DFT (LDA) predicts that a neutral P vacancy (V_P) in beta-Li3PO4 (32-atom cell) has a net spin moment of the cell of 5 μB and a largest spin moment on one atom of 1.281 μB.

DFT (PBE) gives alpha-SnO a density of states within about 0.2 eV of the Fermi level of 0.036 states/eV per atom.

DFT (PBE) gives a neutral Ta-on-Ti antisite in Ti2TaRu3 (P4/mmm) (24-atom cell) a density of states within about 0.4 eV of the Fermi level of 0.625 states/eV per atom.

DFT (PBEsol) predicts that a Se dopant on a S site (Se_S) in orthorhombic RbYOS (Pmm2) (1 in 8) has a theoretical widest gap near the Fermi level of 1.291 eV and a theoretical gap between filled and empty levels of 1.291 eV.

In the lab, GaSe (P63/mmc) shows a volume of 24.24 Å³/atom (diffraction). PBE+D3(BJ) gives β-GaSe a volume of 24.5 Å³ per atom.

DFT (PBE) predicts that monoclinic Ge3Si3N8 (Pm) has a lattice constant a of 7.875 Å, a lattice constant b of 3.014 Å and a lattice constant c of 7.881 Å.

DFT (r2SCAN) predicts that a neutral C vacancy (V_C) in trigonal WMoCSi (P3m1) (36-atom cell) has a mean outward shift of the defect site's first shell of neighbours of 0.059 Å and a largest shift of a host atom of 0.100 Å.

MACE-MPA-0+D3(BJ) (machine-learned potential) gives monoclinic AlTaO4 (P2/c) a formation energy of -3.14 eV per atom.

r²SCAN+rVV10 predicts that rhombohedral GeSb2Se4 (R3m) has a hole mass (harmonic mean over directions) of 0.149 m_e.

DFT (LDA) predicts that triclinic SbAsP2 (P1) has a highest zone-centre vibration of the computed cell of 334.3 cm⁻¹ and an energy of mixing from AsP and SbP in the Cmc21 structure of 21.03 meV/atom.

DFT (r2SCAN) predicts that monoclinic Ti4CN3 (C2/m) has a density of states within about 0.2 eV of the Fermi level of 0.354 states/eV per atom.

DFT (PBEsol) gives Nb substituting for Ti in TiAu4 (C2/m) (1 in 6) (remark: doubtful: it includes the strain energy of another functional's geometry) a substitution energy of 1.38 eV.

DFT (LDA) gives a neutral vanadium-on-Ta antisite in tetragonal TaVN (P4/nmm) (24-atom cell) a density of states within about 0.4 eV of the Fermi level of 0.536 states/eV per atom.

DFT (PBE) predicts that monoclinic CoPtNiAl3 (C2/m) has a lattice constant a of 8.202 Å, a lattice constant b of 6.193 Å, a lattice constant c of 6.464 Å, a density of 8.431 g/cm³, a mean distance to the nearest neighbour of 2.504 Å and a β of the conventional cell of 109.2 °.

DFT (r2SCAN) gives the (10-10) surface of MgIn5 (P-62m) (10.1 Å film) (remark: doubtful: it includes the strain energy of another functional's geometry) a surface energy of 0.37 J/m².

PET-OMat-S (machine-learned potential) predicts that tetragonal Cd2SSe (P4/nmm) has a formation energy of -0.49 eV per atom.